At the DFT (LDA) level, the (11-20) surface of Au2AlSn (space group P-6m2) (8.2 Å film) shows a mean density of states in a window of roughly ±0.2 eV centred on EF of 0.338 states/eV per atom.

At the DFT (r2SCAN) level, β-TaNO (space group P2₁/c) shows a cell volume per atom of 11 Å³/atom. Experimentally, it has a volume of 10.66 Å³/atom (diffraction).

According to DFT (r2SCAN), a (010) slab of ordered Hf₀.₅Zr₀.₅Si (space group Pmc2₁) (thickness t = 10.5 Å) has a WF of 3.9 eV.

At the DFT (PBEsol) level, a two-dimensional (2D) nanosheet of HfSnSe₄ shows a Γ-point frequency of the computational cell's topmost phonon branch of 231.8 cm-1.

According to PET-MAD-S 1.6 (machine-learned potential), a two-dimensional (2D) nanosheet of WMoS₃O has a mixing enthalpy ΔH_mix with respect to WMoO₄ and WMoS₄ in the same 2D structure of 36.89 meV per atom.

At the LDA (VWN) level, a (001) thin film of iron (thickness: approx. 9 Å) shows a magnetic moment per atom of 2.5 μB per atom.

According to DFT (PBE), a (001) slab of Fe₂Co₃ (space group I4/mmm) (thickness t = 7.1 Å) has a mean nearest-neighbour (NN) spacing of 2.401 angstrom, a slab thickness d between the centres of the outermost atoms of 5.492 angstrom and a separation of the closest pair of atoms of 2.383 angstrom.

At the DFT (PBE) level, a (11-20) slab of Be₃ZnS₂Te₂ (space group R3m) (thickness t = 5.8 Å) shows an electron affinity of 4.1 eV.

According to DFT (PBE), Ta₂CuPtAl₄ (space group Cmmm) has a cell volume per atom of 16 Å³/atom.

According to DFT (PBE), a (11-20) slab of Rb₄IrAuC₄ (space group P-3m1) (thickness t = 11.0 Å) has an ionization potential (IP) of 1.9 eV.

According to DFT (PBE), a (0001) slab of GaAlO₃ (space group R-3) (thickness t = 13.4 Å) has an ionization potential (IP) of 6.5 eV.

According to DFT (PBE), a (001) slab of MnGaGe (space group P4/nmm) (thickness t = 17.6 Å) has a magnetic moment per atom of 0.7 μB per atom.